Calculated properties

DFT-HSE06 gives As substituting for Se (site 4 of 4) in MgZn2Se2Te (space group P3m1) (1 in 12) a theoretical max. energy gap near E<sub>F</sub> of 1.637 eV and a theoretical energy gap between occupied and unoccupied states of 0.000 eV. DFT (LDA) gives neutral interstitial oxygen (O<sub>i</sub>) in PbCd<sub>3</sub>S<sub>4</sub> (space group Pm, monoclinic) (supercell of 32 atoms) a theoretical max. energy gap near E<sub>F</sub> of 0.646 eV and a theoretical energy gap between occupied and unoccupied states of 0.000 eV. DFT-HSE06 gives substitutional K on the Rb site in ordered Cs0.5Rb0.5BrF (space group #107) (substitution level 1/5) a theoretical max. energy gap near E<sub>F</sub> of 3.772 eV and a theoretical energy gap between occupied and unoccupied states of 3.772 eV. optB86b-vdW predicts that Al<sub>6</sub>Ge<sub>5</sub> (space group R-3c, rhombohedral) has a theoretical max. energy gap near E<sub>F</sub> of 0.422 eV and a theoretical energy gap between occupied and unoccupied states of 0.422 eV. DSH predicts that Al substituting for Ag (site 2 of 2) in Ag3PSe4 (space group Pmn21) (1 in 12) has a theoretical max. energy gap near E<sub>F</sub> of 1.336 eV and a theoretical energy gap between occupied and unoccupied states of 1.336 eV. DD-r2SCANH predicts that Sn substituting for Nb in Li3NbO4 (space group I-43m) (1 in 4) has a theoretical max. energy gap near E<sub>F</sub> of 5.240 eV, a theoretical energy gap between occupied and unoccupied states of 0.000 eV, a net spin magnetization integrated over the cell of 1 μ_B and a maximum local spin moment of 0.255 μ_B. r2SCAN+D3(BJ) gives a neutral bismuth-on-antimony antisite (Bi<sub>Sb</sub>) (next to 3 Se and 3 Te) in Bi<sub>4</sub>Sb<sub>2</sub>Se<sub>3</sub>Te<sub>6</sub> (space group P3m1, trigonal) (supercell of 60 atoms) a theoretical max. energy gap near E<sub>F</sub> of 0.530 eV and a theoretical energy gap between occupied and unoccupied states of 0.530 eV. DFT-HSE06 gives Bi substituting for Te in CsLaTe2 (space group R-3m) (1 in 14) a theoretical max. energy gap near E<sub>F</sub> of 1.081 eV, a net spin magnetization integrated over the cell of 1 μ_B and a maximum local spin moment of 0.492 μ_B. DFT-HSE06 gives a neutral Sc vacancy (site 1 of 5) in Y3Sc5N8 (space group Cm) (32-atom cell) a theoretical max. energy gap near E<sub>F</sub> of 1.330 eV and a theoretical energy gap between occupied and unoccupied states of 0.000 eV. DFT (LDA) predicts that Ruddlesden–Popper Sr<sub>4</sub>Ti<sub>3</sub>O<sub>10</sub> has a theoretical max. energy gap near E<sub>F</sub> of 1.747 eV and a theoretical energy gap between occupied and unoccupied states of 1.747 eV. Experimentally, Sr4Ti3O10 (I4/mmm) has a band gap of 3.39 eV (film, 49.3 nm, in the basal plane, ellipsometry and reflectivity). DFT (LDA) gives SnSi2N4 (space group Cc) a theoretical max. energy gap near E<sub>F</sub> of 2.186 eV and a theoretical energy gap between occupied and unoccupied states of 2.186 eV. AM05 gives LiSc2NbN4 (space group Fmm2) a theoretical max. energy gap near E<sub>F</sub> of 0.639 eV and a theoretical energy gap between occupied and unoccupied states of 0.639 eV. HSE06+D3(BJ) predicts that ZrSn<sub>2</sub>S<sub>6</sub> (space group P-31m, trigonal) has a theoretical max. energy gap near E<sub>F</sub> of 1.413 eV and a theoretical energy gap between occupied and unoccupied states of 1.413 eV. HSE12 gives Pd substituting for Si (site 6 of 8) in 24R-SiC (space group R3m) (3.12% Pd) (remark: doubtful) a theoretical max. energy gap near E<sub>F</sub> of 0.696 eV. When undoped SiC (24-layer polytype, R3m) is measured, the band gap is 2.73 eV (optical). HSE12 gives a neutral tellurium-on-sulfur antisite (Te<sub>S</sub>) (site 1 of 4) in a sheet of Sb<sub>6</sub>S<sub>4</sub>Te<sub>5</sub> (supercell of 30 atoms) a theoretical max. energy gap near E<sub>F</sub> of 1.289 eV and a theoretical energy gap between occupied and unoccupied states of 1.289 eV. GW (G0W0@r2SCAN) predicts that a neutral selenium-on-germanium antisite (Se<sub>Ge</sub>) in Mg<sub>2</sub>GeSe<sub>4</sub> (space group I-42m, tetragonal) (supercell of 35 atoms) has a theoretical max. energy gap near E<sub>F</sub> of 2.165 eV and a theoretical energy gap between occupied and unoccupied states of 2.165 eV. As measured, undoped Mg2GeSe4 (orthorhombic, Pnma) has a band gap of 2.02 eV (single crystal). r2SCAN+rVV10 predicts that In<sub>4</sub>GaP<sub>2</sub>As<sub>3</sub> (space group P1, triclinic) has a theoretical max. energy gap near E<sub>F</sub> of 0.466 eV and a theoretical energy gap between occupied and unoccupied states of 0.466 eV. DFT-HSE06 predicts that germanium-site aluminum (Al<sub>Ge</sub>) in GeSi<sub>4</sub>C<sub>5</sub> (space group C2, monoclinic) (1-in-4 replacement) has a theoretical max. energy gap near E<sub>F</sub> of 1.267 eV and a theoretical energy gap between occupied and unoccupied states of 0.000 eV. DFT-PBEsol gives gallium-site tin (Sn<sub>Ga</sub>) in Ga<sub>2</sub>Se<sub>5</sub> (space group I4/m, tetragonal) (1-in-8 replacement) (remark: doubtful: the moment doesn't fit the electron count, so bands are partly filled on this k-mesh) a theoretical max. energy gap near E<sub>F</sub> of 0.691 eV and a theoretical energy gap between occupied and unoccupied states of 0.000 eV. DD-RSH-CAM predicts that a neutral missing oxygen atom (v<sub>O</sub>) (site 5 of 9) in La<sub>2</sub>Y<sub>3</sub>LuO<sub>9</sub> (space group P3m1, trigonal) (supercell of 45 atoms) has a theoretical max. energy gap near E<sub>F</sub> of 3.576 eV and a theoretical energy gap between occupied and unoccupied states of 2.760 eV. DFT-HSE06 gives CrAlSe3 (space group Cmc21) a theoretical max. energy gap near E<sub>F</sub> of 1.237 eV, a theoretical energy gap between occupied and unoccupied states of 1.237 eV and a maximum local spin moment of 3.151 μ_B. HSE12 gives oxygen-site sulfur (S<sub>O</sub>) (site 1 of 4) in HfVO<sub>4</sub> (space group C2/m, monoclinic) (1-in-24 replacement) a theoretical max. energy gap near E<sub>F</sub> of 3.595 eV, a theoretical energy gap between occupied and unoccupied states of 3.595 eV, a net spin magnetization integrated over the cell of 6 μ_B and a maximum local spin moment of 0.802 μ_B. DFT-r2SCAN gives a neutral missing thallium atom (v<sub>Tl</sub>) in RbTlClBr (space group P4/mmm, tetragonal) (supercell of 32 atoms) a theoretical max. energy gap near E<sub>F</sub> of 3.380 eV and a theoretical energy gap between occupied and unoccupied states of 0.000 eV. PBE0-1/3 gives aluminum-site mercury (Hg<sub>Al</sub>) (5-fold site) in andalusite (Al<sub>2</sub>SiO<sub>5</sub>) (1-in-8 replacement) a theoretical max. energy gap near E<sub>F</sub> of 3.500 eV, a theoretical energy gap between occupied and unoccupied states of 3.264 eV, a net spin magnetization integrated over the cell of 1 μ_B and a maximum local spin moment of 0.329 μ_B. Experimentally, undoped Al2SiO5 (andalusite, Pnnm) has a band gap of 9.2 eV (300 K, normal-incidence specular reflectance).